Computed values

r2SCAN meta-GGA predicts that magnesium niobium oxide (MgNbO3) (P-1, No. 2) has an incompressibility of 169 GPa. r²SCAN+U gives nickel metavanadate (Pmc2_1, No. 26) a density of 3.80 g/cm^3. r²SCAN+rVV10 gives SrLa5W2O12Cl5 (P-1, No. 2) an incompressibility of 92 GPa. evGW0 gives sodium lithium oxide (Na2Li8O5) (P4/nmm, No. 129) a calculated E_g of 7.52 eV. HSEsol gives cesium thorium titanium selenide (Cs24Th11TiSe36) (Cm, No. 8) a calculated band gap with SOC of 2.35 eV, a density of 5.46 g/cm^3 and an energy above the lowest-energy combination of other phases of 20 meV/atom. r2SCAN meta-GGA predicts that double perovskite Ba2ScNbO6 (211) has an E_surf of 1.38 J/m². r2SCAN meta-GGA predicts that Ni5Cr2O8 (P-3) has a density of 6.26 g/cm^3, an energy above the lowest-energy combination of other phases of 28 meV/atom and an energy of cohesion of 5.09 eV atom⁻¹. HSE06 hybrid DFT predicts that NaInGe2O6 (C2/c, No. 15) has a V/N of 12.7 Å^3/atom. As measured, NaInGe2O6 (C2/c) has a volume of 12.54 Å³/atom (293 K, diffraction). r²SCAN+U gives PdTa12Mo11O48 (Fmm2) a V/N of 12.0 Å^3/atom. r²SCAN+rVV10 predicts that Ag(S8)2(AsF6) (C2/c, No. 15) has a ΔE_f of -0.72 eV atom⁻¹. r²SCAN+rVV10 predicts that calcium palladium germanide (Ca2Pd2Ge) (Cmce, No. 64) has a density of 5.77 g/cm^3, an energy above the lowest-energy combination of other phases of 20 meV/atom, an energy of cohesion of 4.26 eV atom⁻¹ and a total density of states (TDOS) at E_F of 0.31 per eV per atom. r²SCAN+rVV10 predicts that the (11-20) surface of Cs3As (P63cm) has an E_surf of 0.23 J/m². HSE06+D3 predicts that CdPtW3Se12 (P312) has a calculated minimum vertical gap between the valence and conduction bands of 1.28 eV, a calculated band gap with SOC of 1.06 eV, a density of 5.05 g/cm^3 and an energy above the lowest-energy combination of other phases of 483 meV/atom. r2SCAN meta-GGA predicts that La4O4TeSe (P4/mmm) has a net magnetization of 0.00 μB/atom. r2SCAN meta-GGA gives B8SbAs5P2 (Pm) a V/N of 13.6 Å^3/atom. r2SCAN meta-GGA predicts that rubidium calcium tantalum oxide (Rb3Ca2TaO6) (C2/m, No. 12) has a ΔE_f of -2.65 eV atom⁻¹. r²SCAN+rVV10 predicts that In4Sb3Se (103) (I-42m, No. 121) has a work function φ of 4.19 eV. HSE06 hybrid DFT predicts that intermetallic Ni2Cu2Zn3Sn (R-3m, No. 166) has a V/N of 13.3 Å^3/atom. r2SCAN meta-GGA gives cubic BaPtAs a V/N of 25.8 Å^3/atom. r2SCAN meta-GGA gives intermetallic Lu15Co16Ni17 (F-43m, No. 216) a net magnetization of 0.46 μB/atom. r2SCAN meta-GGA gives intermetallic SrMgPd (001) (Pnma, No. 62) an E_surf of 0.75 J/m². r2SCAN meta-GGA predicts that zirconium ruthenium antimonide (Zr5RuSb3) (P6_3/mcm, No. 193) has an incompressibility of 118 GPa. r²SCAN+rVV10 predicts that platinum thallium selenide (PtTl6Se2) (R-3, No. 148) has a shear modulus of 10 GPa and a Young's modulus (Y) of 28 GPa. r2SCAN meta-GGA gives Sr3LaZnRuO8 (001) (Amm2, No. 38) (remark: may be polar) an E_surf of 0.94 J/m². r²SCAN+U gives copper(I) phosphate (P-43n, No. 218) a ΔE_f of -1.35 eV atom⁻¹. r2SCAN meta-GGA gives SrCeGd11Cu3O24 (10-1) (P1, No. 1) (remark: may be polar) an E_surf of 1.10 J/m². r²SCAN+rVV10 predicts that Ti13Se8S18 (P-3m1, No. 164) has a net magnetization of 0.00 μB/atom. HSEsol predicts that Sc23RhTe12S24 (Pmm2, No. 25) has a V/N of 24.1 Å^3/atom. DFT (PBEsol) gives Sr2YNbO6 (P21/c) a density of 5.43 g/cm^3 and an energy above the lowest-energy combination of other phases of -27 meV/atom. r2SCAN meta-GGA predicts that manganese boride (Mn3B4) (Immm, No. 71) has a density of 6.05 g/cm^3, an energy above the lowest-energy combination of other phases of 17 meV/atom, an energy of cohesion of 5.30 eV atom⁻¹ and a total density of states (TDOS) at E_F of 0.26 per eV per atom. Measurements on it find a density of 6.12 g/cm³. r2SCAN meta-GGA predicts that potassium bismuth nickel oxide (KBiNiO3) (P2_1/m, No. 11) has a ΔE_f of -1.25 eV atom⁻¹. r2SCAN meta-GGA predicts that Hf2ZrSi2Se (Pmmn, No. 59) has a net magnetization of 0.00 μB/atom.